DFT results

Within DFT-r2SCAN, Al₂GeSe (I4̄2d) is found to have a theoretical density of 3.61 g/cc, a formation energy ΔEcp relative to the most competing phases of 13 meV per atom and an energy of cohesion of 3.84 eV/atom.
the Fe₂Ge₂Nd(105) surface (I4/mmm) was studied in DFT-r2SCAN, where its electron work function equals 3.65 eV.
the Co₂GeP(111) surface (P2₁/c) (spin-unpolarized) was studied in DFT-r2SCAN, where its surface energy equals 1.86 J m-2.
Ag₂AlBO₄ (I4̄) was studied in AFQMC on the volume (against r²SCAN), where its AFQMC volume correction equals 0.1 %.
Within DFT-r2SCAN, CS₄Sc₅ (I4/m) is found to have a volume per atom of 16.8 Å³/atom.
MAX-phase CGaMn₂ was studied in PBEsol+DMFT at 600 K with a fixed double counting, paramagnetic, where its band gap of the paramagnetic state from DMFT equals 0.0 eV, its largest instantaneous local magnetic moment along one axis from DMFT equals 2.47 μB and its long-time μ_loc (DMFT) equals 1.68 μB.
Within r²SCAN+rVV10, BeIn₂Te₄ (I4̄) is found to have a volume per atom of 31.6 Å³/atom.
Within evGW0 from r²SCAN, tetragonal BaMoO₄ is found to have a smallest direct gap from eigenvalue self-consistent GW0 of 6.96 eV. Experimentally, it has an optical gap of 4.47 eV (scheelite, powder, ball-milled 30 min at 850 rpm, crystallite size 27 nm, UV-Vis absorption).
As₂Ca₂Cd (Cmc2₁) was studied in HSE06, with r²SCAN's spin-orbit correction, where its theoretical energy gap of the cell's light-absorbing material equals 1.43 eV. Experiment gives it a band gap of 1.0 eV (UV/vis absorption).
LaNiGe3 (Cmmm) was studied in DFT-r2SCAN, where its shear modulus equals 66 GPa and its Young's modulus (Y) equals 162 GPa.
Within DFT-HSE06, zircon-type CrLuO₄ is found to have a largest site-resolved magnetic moment of 0.77 μB, a magnetization of 0.00 T and a magnetic energy difference ΔE = E_other − EFM (lowest-energy other order) of -2 meV per magnetic atom.
Within r²SCAN+rVV10, Pb5Bi2S8 (C2/m) is found to have an E_form of -0.59 eV/atom.
SiF4 (I-43m) was studied in the RPA on formation and cohesion (on r²SCAN's orbitals), where its atomisation energy per atom within the random phase approximation (RPA) equals 4.79 eV/atom and its compound formation energy from RPA total energies equals -3.32 eV/atom.
Fe₃MnTa₂ (P6₃/mmc) was studied in DFT-r2SCAN, where its bulk modulus B equals 182 GPa.
The (001) surface of RuAl2 (Fddd) was studied in DFT-r2SCAN, where its surface energy equals 2.07 J m-2.
Within G0W0 with spin-orbit coupling, Al₄Ba₆O₁₅Y₂ (P2/c) is found to have a theoretical bandgap energy of 6.34 eV.
the Cd₂S₃Zn(100) surface (Cmc2₁) was studied in DFT-r2SCAN, where its surface energy equals 0.45 J m-2.
Cu₂MgSnTe₄ (I4̄2m) was studied in r²SCAN+rVV10, where its theoretical density equals 5.48 g/cc, its formation energy ΔEcp relative to the most competing phases equals 28 meV per atom and its energy of cohesion equals 3.28 eV/atom.
The (010) surface of YNi6Zn6 (Immm) (no spin) was studied in DFT-r2SCAN, where its surface energy equals 1.49 J m-2.
Within DFT-r2SCAN, fluorite-type CoSi2 (Fm-3m) is found to have an E_form of -0.40 eV/atom. Experiment gives it a formation enthalpy of -102.9 kJ/mol.
Within r²SCANh, Cu₂RbS₃ (Cmcm) is found to have an E_form of -0.57 eV/atom.
Within DFT-HSE06, La₆O₁₂W (R3̄) is found to have a Young's modulus calculated with HSE06 of 147 GPa, a G_HSE06 of 56 GPa and a bulk modulus of 131.7 GPa.
Gd3GaO6 (Cmc21) was studied in DFT-HSE06, where its theoretical min. direct gap equals 5.43 eV.
Within r²SCAN+rVV10, Ag5Te4 (I4/m) is found to have an E_form of -0.01 eV/atom.